Calculated properties

Q: What does PBE give for mercury on the indium site in FeMnIn2O6 (space group #187) (1 in 6) (remark: not the ground state)?
A: The lattice constant a is 3.411 Å, the lattice constant c is 11.96 Å, the mean distance from the doped site to its 6 nearest neighbours is 2.399 Å and the change in volume per atom is -0.521 %.

Task: estimate the LDA result for F substituting for O (4-fold site) in SrNbO3 (space group C2/m) (1 in 18).
Answer: lattice constant a 7.926 Å, lattice constant b 7.935 Å, lattice constant c 4.020 Å, mean distance from the doped site to its 2 nearest neighbours 2.132 Å and change in volume per atom 0.659 %

Q: What does PBEsol give for Ta substituting for Nb in R-Nb2O5 (space group C2/m) (1 in 8)?
A: The lattice constant a is 12.89 Å, the lattice constant b is 3.822 Å, the lattice constant c is 3.937 Å, the mean distance from the doped site to its 6 nearest neighbours is 1.999 Å and the change in volume per atom is -0.069 %.

Q: What does PBE give for mercury on the zinc site in zinc-blende ZnO (1 in 16)?
A: The lattice constant a is 4.667 Å, the mean distance from the doped site to its 4 nearest neighbours is 2.269 Å and the change in volume per atom is 2.508 %.

Q: What does PBE+D3(BJ) give for TaMoS4 (space group P-6m2)?
A: The lattice constant a is 3.226 Å and the lattice constant c is 11.99 Å.

Q: What does PBEsol give for nitrogen on the carbon site (site 3 of 5) in SiC (space group #156) (1 in 20)?
A: The lattice constant a is 3.076 Å, the lattice constant c is 12.56 Å, the mean distance from the doped site to its 4 nearest neighbours is 1.917 Å and the change in volume per atom is -0.577 %.

Q: What does PBEsol give for ordered Hf0.2Zr0.8Se2 (space group #166)?
A: The lattice constant a is 4.950 Å and the lattice constant c is 44.91 Å.

Q: What does r²SCAN give for CuPt-ordered Ga2AsSb (space group R3m)?
A: The lattice constant a is 4.179 Å and the lattice constant c is 20.50 Å.

Q: What does PBEsol give for MoFeSi2 (space group #4)?
A: The lattice constant a is 4.653 Å, the lattice constant b is 4.622 Å, the lattice constant c is 4.682 Å, the density is 6.861 g/cm³, the mean distance to the nearest neighbour is 2.330 Å and the β of the conventional cell is 91.16 °.

Experiment gives CuYAs2 (P4/nmm) a = 3.888, c = 9.881 Å (293 K, diffraction).
Q: What does PBEsol give for CuYAs2 (space group #129)?
A: The lattice constant a is 3.867 Å, the lattice constant c is 9.696 Å, the density is 6.924 g/cm³, the mean distance to the nearest neighbour is 2.652 Å and the shortest distance between two atoms is 2.482 Å.

Task: estimate the PBE+D3(BJ) result for sulfur on the selenium site (next to 2 Hf and 1 Ta) in TaHfSe2Te2 (space group #6) (1 in 8).
Answer: lattice constant a 6.317 Å, lattice constant b 3.642 Å, lattice constant c 6.347 Å, mean distance from the doped site to its 3 nearest neighbours 2.507 Å and change in volume per atom -0.553 %

Task: estimate the r²SCAN result for Ge5HfN8 (space group I-4).
Answer: lattice constant a 6.963 Å and lattice constant c 6.916 Å

Task: estimate the PBEsol result for Ga substituting for Si (next to 4 Si) in GeSi3 (space group R3m) (under +1% of biaxial strain in the (0001) plane ({111} on the underlying cubic axes), 2.08% Ga).
Answer: lattice constant a 3.927 Å, lattice constant c 18.91 Å and change in volume per atom 0.078 %

Task: estimate the PBEsol result for indium on the lithium site in LiNa2SbO4 (space group #187) (under -1% of biaxial strain in the (0001) plane (on the ordered crystal's own axes), 1 in 4).
Answer: lattice constant a 3.566 Å, lattice constant c 9.529 Å, mean distance from the doped site to its 3 nearest neighbours 2.069 Å and change in volume per atom 2.300 %

Q: What does PBEsol give for nitrogen on the oxygen site (5-fold site) in RuSrO3 (space group #63) (8.33% N)?
A: The lattice constant a is 3.177 Å, the lattice constant b is 10.12 Å, the lattice constant c is 7.410 Å, the mean distance from the doped site to its 2 nearest neighbours is 1.857 Å and the change in volume per atom is 0.717 %.

Q: What does PBE give for C substituting for N (next to 1 In and 5 Sc) in Sc2InN3 (space group C2/m) (8.33% C)?
A: The lattice constant a is 16.86 Å, the lattice constant b is 3.262 Å, the lattice constant c is 5.586 Å, the mean distance from the doped site to its 6 nearest neighbours is 2.298 Å and the change in volume per atom is 0.938 %.